Computed values

NaNbO₂ [No. 194]
functional: r²SCAN
⟨ħω_LO⟩: 61 meV

BiSeBr [No. 62]
functional: r²SCAN+rVV10
enthalpy of formation: -0.63 eV per atom

Fe₃AlSi₂ [No. 123]
functional: r²SCAN
energy below which phonons contribute half of the electrical resistivity at 77 K: 28 meV

AgBiOSe [No. 129]
functional: r²SCAN
specific heat c_v at 298 K: 0.226 J/g·K

Gd7LuO12 [I212121]
functional: r²SCAN and HSE06
ion-clamped dielectric constant: 3.73
ionic dielectric constant: 10.5
refractive index (RI): 1.93
birefringence Δn: 0.001
sub-bandgap reflectance: 0.101
electronic polarizability volume: 35.3 Å³ per formula unit

LaLuO₃ [No. 148], negative charge carriers (e⁻)
functional: HSE06+SOC
S (300 K, doping 1e+18 cm⁻³): -418 uV/K
S (300 K, doping 1e+19 cm⁻³): -227 uV/K
S (300 K, doping 1e+20 cm⁻³): -79 uV/K
S (300 K, doping 1e+21 cm⁻³): -63 uV/K

Ag₂CdGeTe₃Se [No. 8], negative charge carriers (e⁻)
functional: HSE06+SOC
S (600 K, doping 1e+18 cm⁻³): -316 uV/K
S (600 K, doping 1e+19 cm⁻³): -167 uV/K
S (600 K, doping 1e+20 cm⁻³): -98 uV/K

GaAl₂N₃ [No. 8]
functional: r²SCAN
root mean square displacement (RMSD) of N along the crystallographic a axis at 298 K: 0.059 Å
root-mean-square displacement of nitrogen atoms along b at 298 K: 0.059 Å
rms displacement of N along c at 298 K: 0.059 Å

C15b ZrNi₅
functional: r²SCAN
root-mean-square displacement of Zr along one axis at 0 K: 0.035 Å
root-mean-square displacement of Ni along one axis at 0 K: 0.042 Å

CuP2O6 [C2/c]
functional: r²SCAN
Cu-projected mean phonon frequency: 204 cm-1
P-projected mean phonon frequency: 639 cm-1
O-projected mean phonon frequency: 533 cm-1

Ba₄AgSb₃O₁₂ [No. 229], negative charge carriers (e⁻)
functional: r²SCAN+SOC
remark: The undoped crystal's own electrons and holes change the coefficient by 10 μV/K or more up to 10¹⁸ per cm³ at 600 K and up to 10¹⁹ at 900 K, and the second set's often at heavier doping and lower temperature too. Those values hang on the gap, and on giving electrons and holes the same relaxation time. r2SCAN usually makes a gap too narrow. HSE06 gives these bands a gap of 1.23 eV
S (900 K, doping 1e+18 cm⁻³): -194 uV/K
S (900 K, doping 1e+19 cm⁻³): -210 uV/K
S (900 K, doping 1e+20 cm⁻³): -106 uV/K

Cs₃VO(CO₃)(O₂)₂ [No. 8]
functional: r²SCAN
remark: signs depend on the cell's orientation
electro-optical coefficient r51: -3.86 pm/V
electro-optical coefficient r13: -2.94 pm/V
electro-optical coefficient r33: -1.91 pm/V
electro-optical coefficient r31: -1.74 pm/V
electro-optical coefficient r62: 1.48 pm/V
electro-optical coefficient r11: -1.36 pm/V

Sr₂YMn₃O₈ [No. 123], at 300 K
functional: r²SCAN+U
median phonon MFP for thermal transport: 7.8 nm
median heat-carrier speed: 3.2 km s⁻¹
median lifetime of heat-carrying phonons: 3.1 ps

MgZnO2 [Pmc21], electrons
functional: r²SCAN+SOC
S (600 K, doping 1e+18 cm⁻³): -431 uV/K
S (600 K, doping 1e+19 cm⁻³): -239 uV/K
S (600 K, doping 1e+20 cm⁻³): -85 uV/K

CoPdP [P4/nmm]
functional: r²SCAN
plasma frequency ω_p: 2.5 eV
rms Fermi velocity: 0.37 ×10⁶ m/s
N_↑(E_F) + N_↓(E_F): 0.22 per eV per atom
electron-phonon coupling parameter λ_ep: 0.13
λ_tr: 0.14
phonon energy ħω where cumulative λ_tr(ω) reaches λ_tr/2: 16 meV

In₂S₃ [No. 8]
functional: r²SCAN+rVV10
volume per atom: 22.8 Å³ per atom
experiment: In2S3 (R-3c): volume = 21.83 Å³/atom (diffraction)